First-principles data

SrCaCu (Cmcm) by r2SCAN -> net spin moment 0.00 Bohr magnetons per atom
Co2WTa2B4 (C2/m, monoclinic) by PBE -> mean atomic volume 10.2 A^3/atom
AsF3 (Pnma, orthorhombic) by r²SCAN+D4 -> ρ_calc 3.47 g/cm³, formation energy ΔEcp relative to the most competing phases -101 meV atom⁻¹
RuMn2Mg (F-43m, cubic) by r2SCAN -> largest atom-resolved magnetic moment 3.88 μB, magnetisation μ0M 0.00 T, absolute spin polarisation at the Fermi level 0.0 %, ferromagnetic stabilization energy relative to the lowest competing magnetic order -329 meV per magnetic atom
ZnTi5Sb2 (I4/mcm, tetragonal) by r2SCAN -> mean atomic volume 17.6 A^3/atom
BeBa2F6 (P-3m1, trigonal) by HSE06 -> net spin moment 0.00 Bohr magnetons per atom
ReMoC (P63mc, hexagonal) by r2SCAN -> net spin moment 0.00 Bohr magnetons per atom
CoAg2Se2 (Ibam, orthorhombic), double counting: fixed, kelvin: 600 by PBEsol+DMFT at 600 K with a fixed double counting -> percentage of magnetic-ion-derived states at the poorer edge of the DMFT gap Eg, reported as 0 if Eg is zero or set by a wide band 0.0 %
Ba3SrFeO5 (Cmcm) by r²SCAN+U -> mean atomic volume 18.9 A^3/atom
OsNi2Re2W (P21/m, monoclinic) by r2SCAN -> K0 335 GPa
TaTl3S4 (P-43n, cubic) by r²SCAN+rVV10 -> formation energy from the elements -0.67 eV/atom
Li4SiS4 (Pnma, orthorhombic) by r2SCAN -> net spin moment 0.00 Bohr magnetons per atom
MgO4 (P42212, tetragonal) by r2SCAN -> calculated electronic band gap 0.41 eV
VBeCs2F6 (Pmc21, orthorhombic) by r²SCAN+U -> net spin moment 0.00 Bohr magnetons per atom
D03 Co3Fe, transition: Curie by r²SCAN linear response -> Curie-Weiss temperature from linear response 2692 K, magnon bandwidth from linear-response theory 1436 meV
NbNaN2 (P63/mmc, hexagonal) by r²SCAN+rVV10 -> net spin moment 0.00 Bohr magnetons per atom
GaRhCoMn (F-43m, cubic) by r2SCAN -> net spin moment 0.00 Bohr magnetons per atom [expt.: GaRhCoMn (alloy, Fm-3m): saturation moment per atom = 0.8475 μB (5 K, SQUID magnetometry)]
NbCo4Al3Ge (R3m) by r2SCAN -> mean atomic volume 12.8 A^3/atom
ordered Cs0.75Li0.25Sn (Cmcm, orthorhombic) by r2SCAN -> mean atomic volume 48.1 A^3/atom
MnOsF6 (P-1) by r2SCAN -> net spin moment 0.38 Bohr magnetons per atom
Ir3Mn2 (I4/mmm, tetragonal) by r2SCAN -> largest atom-resolved magnetic moment 3.43 μB, magnetisation μ0M 0.00 T, absolute spin polarisation at the Fermi level 0.0 %, ferromagnetic stabilization energy relative to the lowest competing magnetic order -322 meV per magnetic atom
VNbGdN4 (Cmc21, orthorhombic) by r2SCAN -> ρ_calc 7.47 g/cm³, energy of cohesion 6.21 eV/atom
NaMnFeO3 (C222) by r²SCAN+U -> calculated electronic band gap 1.71 eV
BeLiPO4 (I-4, tetragonal) by HSE06 -> calculated minimum direct band gap 9.11 eV, ρ_calc 2.65 g/cm³, formation energy ΔEcp relative to the most competing phases 23 meV atom⁻¹